Computed values

r2SCAN meta-GGA run on TaZn2Ga (No. 123) finished: net magnetization = 0.00 μB/atom
RPBE run on Th5PSe4 (No. 139), (0 0 1) face finished: non-dissociative N2 adsorption energy with the RPBE functional = -0.42 eV
PET-MAD, by classical dynamics at 300 K run on ZrTi4N6 (Cmcm), temperature: 1600 finished: αL(300 K) from MD with a universal MLIP = 9.3 ×10⁻⁶ K⁻¹
a thermal average over PBEsol's bands (fitted to HSE06's) run on Ga3AlP4 (No. 121), carriers: electrons finished: n-type conductivity effective mass from HSE06 bands = 0.401 m_0
r2SCAN meta-GGA run on Ni5Si3 (No. 193), (10-10) face, spin-paired calculation finished: surface energy γ = 1.68 J/m2
r2SCAN+U run on Rh2O3(II)-type diiron trioxide finished: shear modulus = 96 GPa, elastic modulus (E) = 250 GPa [experiment: Fe2O3 (R-3c): shear modulus = 91 GPa, Young's modulus = 228 GPa (298 K)]
r2SCAN meta-GGA run on ThAg2 (P6/mmm) finished: bulk modulus K = 90 GPa
r2SCAN+rVV10 run on Sc6O (R-3) finished: theoretical density = 3.27 g/cm3, energy relative to the most stable decomposition products = 18 meV/atom, crystal binding energy relative to isolated atoms = 4.94 eV/atom, electronic DOS g(EF) = 0.69 per eV per atom
r2SCAN+rVV10 run on chalcopyrite silver gallium disulfide (No. 122), neutral V_Ag finished: vacancy-induced Δμ_tot = 0.00 μB
the study of a defect (r2SCAN, along one configuration coordinate) run on Pb3ZrTi2O9 (No. 25), Al_Ti finished: full width at half height of the defect luminescence band at 300 K = 0.48 eV, total Huang-Rhys (HR) factor of the defect centre = 15.5
r2SCAN+rVV10 run on SmAg3Se3 (R-3) finished: shear modulus = 22 GPa, elastic modulus (E) = 58 GPa
r2SCAN+rVV10 run on Ba3GaN3 (No. 176) finished: bulk modulus K = 51 GPa
r2SCAN+U run on Li3NiMn3O8 (No. 2) finished: enthalpy of formation = -1.98 eV/atom
r2SCAN meta-GGA run on BiInTe (No. 164) finished: enthalpy of formation = -0.30 eV/atom
r2SCAN meta-GGA run on YNiGa5 (No. 123) finished: enthalpy of formation = -0.48 eV/atom
r2SCAN meta-GGA run on Pd3Bi2As (No. 36), (3 1 1) face finished: surface energy γ = 0.67 J/m2